Compound, Symmetry, System, lab value, Theory, Remark, Result
2H-NbSe2, -, +4.5% [1-100] uniaxial strain, unstrained NbSe2 (P63/mmc): volume 21.44 Å³/atom (diffraction), rVV10, -, volume 23.6 Å³/atom
In4SbSe3, #139, -, -, PET-OMAD-S (machine-learned potential), -, elastic constant C44 18.02 GPa; Poisson's ratio (Hill average) 0.311; longitudinal speed of sound in a polycrystal 3.628 km/s; transverse speed of sound in a polycrystal 1.900 km/s; elastic Debye temperature 216.3 K
Hf4VS9Te, P3m1, on the lattice of Hf4ZrS9Te, -, rev-vdW-DF2, -, mean distance to the nearest neighbour 2.547 Å; mean distance from the V site to its 6 nearest neighbours 2.455 Å
MnCo3Pt2Ni2, #115, -, -, LDA, without LO-TO splitting, top optical phonon 261 cm-1
CuZr2Sb3, #115, ε_biax = -1% in the (001) plane, unstrained CuZr2Sb3 (P-4m2): volume 22.51 Å³/atom (diffraction), GGA-PBEsol, -, volume 21.2 Å³/atom
Ti2MoIr2CoAl2, #115, -, -, r²SCAN, doubtful, transverse speed of sound in a polycrystal 3.067 km/s; elastic Debye temperature 421.9 K
Ti6PtIn, #200, -, -, HSE, -, Poisson's ratio (Hill average) 0.299; longitudinal speed of sound in a polycrystal 5.639 km/s; transverse speed of sound in a polycrystal 3.018 km/s; elastic Debye temperature 392.5 K
C6HBr2N3O6, #5, under 1.5 GPa pressure, -, GW (G0W0 from r2SCAN), -, theoretical smallest direct gap 4.901 eV
YSb, #221, constrained to the LaSb lattice, -, rVV10, doubtful, mean Fermi velocity 3.335 10⁵ m/s
ScInGe, Cmcm, -, -, WC, doubtful: it includes the strain energy of another functional's geometry, energy of formation -0.47 eV/atom
HgCu8, #139, -, -, r²SCAN, -, density 10.47 g/cm³; mean distance to the nearest neighbour 2.498 Å; lattice constant a 7.826 Å; lattice constant c 3.671 Å; mean distance from the Hg site to its 12 nearest neighbours 2.671 Å
La4SbP2Te, #10, constrained to the La4SbP2Se lattice, -, GGA-PBEsol, -, density of states within about 0.2 eV of the Fermi level 0.320 states/eV per atom; shear modulus (Hill average) 41.18 GPa; Young's modulus (Hill average) 105.8 GPa; Poisson's ratio (Hill average) 0.284; longitudinal speed of sound in a polycrystal 4.654 km/s; transverse speed of sound in a polycrystal 2.554 km/s
LaPo, #225, -, -, GGA-PBEsol, -, energy of formation -1.25 eV/atom
Co3Ga, #225, -, -, WC, -, volume 11.2 Å³/atom
TlSe-type In0.5Ga0.5Se, #140, +2.4% [110] uniaxial strain, -, PET-OMAD-S (machine-learned potential), -, "energy relative to the unstrained cell 1.373 meV/atom; uniaxial stress, positive in tension 0.718 GPa"
CsIrS2, P63/mmc, -, -, HISS, -, bulk modulus 82 GPa
γ-Nb4N3, #139, -, -, BLYP, doubtful: it includes the strain energy of another functional's geometry, energy of formation -1.09 eV/atom
γ-TeO2, P212121, +1% uniaxial strain along [001], -, GGA-PBEsol, -, mean electron mass 0.59 m_e
V5Al2C3, #166, shear strain of +1.5% between the [1-100] and [11-20] directions, -, HISS, -, theoretical band gap 0.00 eV
CdZn5S6, #146, +3% [11-20] uniaxial strain, -, HSE, -, lattice constant a 6.727 Å; lattice constant c 18.95 Å; density 4.153 g/cm³; mean distance to the nearest neighbour 2.369 Å; shortest distance from S to its first shell of neighbours 2.341 Å; longest distance from S to its first shell of neighbours 2.532 Å
Be2Zn3Te5, #160, -, -, r²SCAN, -, volume 26.2 Å³/atom
Sr2Ca2AsBiO, #107, ε_biax = -1.5% in the (110) plane, -, HSE, -, onset of strong absorption (10 per μm) 2.654 eV; reflectance at 589 nm 26.60 %; refractive index at 589 nm 3.110; refractive index at 193 nm 1.581; extinction coefficient at 193 nm 1.936
Ti2Cu3, P4/nmm, +3.6% biaxial strain in the (001) plane, -, HLE17, -, net moment 0.18 μB/atom
Sc3Co2Ga, #123, ferromagnetic (110) sheets with alternating magnetization, -, BEEF-vdW, -, net moment 0.00 μB/atom